Simulation summary

r2SCAN run on cubic Pd [Im3̄m] finished: atomic volume = 15 Å3/atom [measured: Pd (Fm-3m): volume 14.75 Å³/atom (diffraction)]
r2SCAN run on tetragonal ordered Si₀.₅Ge₀.₅O₂ [I4̄], 3/3 SL finished: atomic volume = 15 Å3/atom
r2SCAN-L run on hexagonal SnAu [P6/mmm], 1/1 SL finished: atomic volume = 23 Å3/atom [measured: SnAu (P63/mmc): volume 22.35 Å³/atom (diffraction)]
MACE-MPA-0 (machine-learned potential) run on tetragonal AgCuAuBr₄ [I4̄] (remark: doubtful: it relaxed to a cell whose proportions differ from the given one's by over 8%) finished: atomic volume = 32 Å3/atom
PET-OMat-S (machine-learned potential) run on hexagonal Ti₄GeBCP [P6̄m2], 2/2 SL finished: atomic volume = 13 Å3/atom
PBEsol run on orthorhombic Zr₂Al₃ [Fdd2] finished: atomic volume = 18 Å3/atom
SevenNet-l3i5 (machine-learned potential) run on monoclinic CuAgAlFeS₄ [P2], 2/2 SL (remark: not the ground state) finished: atomic volume = 20 Å3/atom
PBEsol run on trigonal ordered Cs₀.₅Rb₀.₅BrCl₂ [P3̄m1], 3/3 SL finished: atomic volume = 31 Å3/atom
HSE06 run on rhombohedral ordered PbSe₀.₅S₀.₅ [R3̄m], 1/1 SL finished: atomic volume = 28 Å3/atom
MACE-MPA-0 (machine-learned potential) run on tetragonal LaIrPdSb₂ [P4/nmm] finished: atomic volume = 23 Å3/atom
MACE-MPA-0 (machine-learned potential) run on tetragonal Co₃Pt [P4/mmm] finished: atomic volume = 12 Å3/atom
MS-PBEl run on tetragonal ordered BaZr₀.₅Ti₀.₅O₃ [P4/mmm], 1/1 SL finished: atomic volume = 14 Å3/atom
SevenNet-0 (machine-learned potential) run on orthorhombic V₄MoWMnFe [Pmm2], 1/1 SL finished: atomic volume = 13 Å3/atom
PET-OMat-S (machine-learned potential) run on trigonal Mn₂Al₄GaGe [P3̄m1], 2/2 SL finished: atomic volume = 15 Å3/atom
PET-OMat-S (machine-learned potential) run on MgZnO2 [P4/mmm], 3 + 3 superlattice finished: atomic volume = 10 Å3/atom
PBEsol run on orthorhombic TbYCuInC [Pmmm], 1/1 SL finished: atomic volume = 19 Å3/atom
r2SCAN run on orthorhombic Hf₂Zr₂FeCoNi₂ [Amm2], 2/2 SL finished: atomic volume = 16 Å3/atom
r2SCAN run on tetragonal Nb₄Cr₂IrRh [P4/mmm], 1/1 SL finished: atomic volume = 15 Å3/atom
PBEsol run on hexagonal CuNi [P6̄m2], 1/1 SL finished: atomic volume = 11 Å3/atom
PBEsol run on φ-AgIn2 [I4/mcm] finished: atomic volume = 22 Å3/atom [measured: volume 22.17 Å³/atom (diffraction)]
PET-OMAD-S (machine-learned potential) run on BaAg2Pd [Cmcm] finished: atomic volume = 24 Å3/atom
PET-OMat-S (machine-learned potential) run on orthorhombic ordered GeAs₀.₅P₀.₅ [Amm2], 3/3 SL finished: atomic volume = 20 Å3/atom
PBEsol run on δ-WN [P6̄m2] finished: atomic volume = 10 Å3/atom [measured: volume 10.23 Å³/atom (diffraction)]
PBEsol run on orthorhombic ordered Ga₀.₅Al₀.₂₅In₀.₂₅P₀.₂₅As₀.₇₅ [Pmm2], 2/2 SL finished: atomic volume = 23 Å3/atom